Simulation summary

Crystal, Space group, System, Theory, Remark, Result, measured
orthorhombic SiC₃, "Pmm2, #25", 8 GPa, LDA, doubtful: it relaxed to a cell whose proportions differ from the given one's by over 8%, average DOS within approximately ±0.2 eV of the Fermi level 0.134 states/eV per atom, -
rhombohedral RuNiGe₄, "R3̄m, #166", +1% biaxial strain parallel to (112̄0), PBEsol, -, out-of-plane strain ε⊥ for the (112̄0) orientation -1.407 %, -
hexagonal CsBa₂PI₂, "P6̄m2, #187", "[0001], [112̄0] shear strain component = +3.38%", B3LYP, -, calculated VBM–CBM gap 2.17 eV, -
tetragonal Ba₂TiRuO₆, "P4/mmm, #123", -1.5% biaxial strain parallel to (001), WC, -, average DOS within approximately ±0.2 eV of the Fermi level 0.365 states/eV per atom, -
orthorhombic Cs₂LiVO₄, "Cmc2₁, #36", "+2% equibiaxial strain in (001), other strain components zero", PBEsol, -, energy relative to the unstrained structure 2.801 meV atom⁻¹; mean in-plane stress σ∥ (positive = tensile) 1.400 GPa, -
Hf₃AlC₂ MAX phase, -, -, r2SCAN, -, theoretical density 10.69 g/cm³; mean nearest-neighbour (NN) spacing 2.377 angstrom; unit cell dimension a 3.277 angstrom; c lattice constant 19.60 angstrom; first-shell ⟨d⟩ at the Hf site 2.285 angstrom, "density 10.65 g/cm³ (theoretical density from lattice parameters), a = 3.28, c = 19.66 Å"
monoclinic In₂Ga₂N₃As, "Pm, #6", -, PET-OMAD-S (machine-learned potential), -, Debye temperature derived from elastic moduli 338.4 K, -
tetragonal PNbS₄, "I4̄, #82", +1% biaxial strain parallel to (001), PBE, -, atomic volume 27.8 Å3/atom, -
tetragonal Pb₂SnHfO₆, "P4/mmm, #123", -, PBE, -, unit cell dimension a 5.837 angstrom; c lattice constant 4.159 angstrom; theoretical density 9.465 g/cm³; mean nearest-neighbour (NN) spacing 2.237 angstrom; closest interatomic contact involving lead 2.918 angstrom, -
trigonal Be₃CS, "P3m1, #156", -2.4% biaxial strain parallel to (0001), PBE+D3(BJ), -, energy relative to the unstrained structure 14.59 meV atom⁻¹; mean in-plane stress σ∥ (positive = tensile) -10.06 GPa, -
orthorhombic TaW, "Cmmm, #65", -, PBEsol, -, first-shell W bond distance (max.) 2.789 angstrom, -
trigonal WSSe, "P3̄m1, #164", -, PET-OMat-S+D3(BJ) (machine-learned potential), -, bulk modulus 60 GPa, -
tetragonal K₃SbBi₂O₉, "P4/mmm, #123", -, PBEsol, -, ΔHf -1.30 eV atom⁻¹, -
cubic Ga₄As₃P, "P4̄3m, #215", -, PBE, -, calculated VBM–CBM gap 0.48 eV, "Ga4As3P (alloy, F-43m): band gap 1.72 eV (film, photoluminescence)"
monoclinic Hf₃SiO₈, "C2/m, #12", -, GW (G₀W₀@PBE), -, calculated VBM–CBM gap 4.39 eV, -
hexagonal WC, "P6₃/mmc, #194", constrained to the HfC lattice, PBE, -, calculated VBM–CBM gap 0.00 eV, "unstrained WC (P-6m2): band gap 0 eV (a metal, no gap)"
tetragonal CuF, "I4/mmm, #139", -, r2SCAN+D3(BJ), -, atomic volume 11.4 Å3/atom, -
tetragonal IrPtCoAl₃, "P4mm, #99", "ε_[100] = +0.8%, uniaxial", PBEsol, -, average DOS within approximately ±0.2 eV of the Fermi level 0.403 states/eV per atom; energy relative to the unstrained structure 0.452 meV atom⁻¹; longitudinal stress in uniaxial tension (+) or compression (−) 1.327 GPa, -
Rb2LiBiCl6, P4/mmm, -, PBEsol+D3(BJ), -, average electron effective mass 0.20 m_e, -
SnS₂, -, ultrathin sheet, LDA, -, lowest q = 0 optical phonon frequency ν_opt (minus sign if imaginary) 200.5 cm^-1, -
tetragonal GeSn₂N₄, "I4̄2d, #122", 4 GPa, PET-OMat-S (machine-learned potential), -, atomic volume 13.4 Å3/atom, -
MnCoPtNi, Pmmm, +1.5% biaxial strain in the (001) plane, PBEsol, doubtful, net spin moment 1.32 Bohr magnetons per atom, -
trigonal MgHgZn₂O₄, "P3m1, #156", -, r2SCAN0, -, calculated minimum direct band gap 1.827 eV, -
spinel CdAl₂O₄, -, "[001] axis strained by +1.6%, remaining dimensions unchanged", MACE-MPA-0 (machine-learned potential), -, energy relative to the unstrained structure 1.753 meV atom⁻¹; longitudinal stress in uniaxial tension (+) or compression (−) 3.236 GPa, -
monoclinic Ge₅C₇, "Cm, #8", -1.5% biaxial strain parallel to (010), GFN1-xTB (tight binding), -, average DOS within approximately ±0.4 eV of the Fermi level 0.152 states/eV per atom, -
ZrSnSe₄, -, "ultrathin sheet, biaxial strain ε∥ = +2.4%", r2SCAN, -, valence band maximum below the vacuum level 6.37 eV, -
tetragonal HfZrO₄, "P4̄m2, #115", -, r2SCAN, doubtful: it includes the strain energy of another functional's geometry, ΔHf -3.82 eV atom⁻¹, -
SnSe2, -, "sheet, +3% biaxial strain in its plane", PET-OMAD-S (machine-learned potential), without LO-TO splitting, highest phonon wavenumber at q = 0 (without LO–TO splitting) 242 cm^-1, -
monoclinic LiNa₇O₄, "C2/m, #12", constrained to the LiAg₇O₄ lattice, mBJ, -, calculated minimum direct band gap 3.693 eV, -
tetragonal Ga₃P₂As, "I4̄m2, #119", -, HSE06, -, calculated VBM–CBM gap 2.00 eV, -
cubic BiI, "F4̄3m, #216", -, r2SCAN+D3(BJ), -, calculated VBM–CBM gap 0.00 eV, BiI (C2/m): band gap 0.14 eV (ARPES on cleaved)
marcasite FeS2, Pnnm, +0.8% uniaxial strain along [001], LDA, -, calculated VBM–CBM gap 0.89 eV, -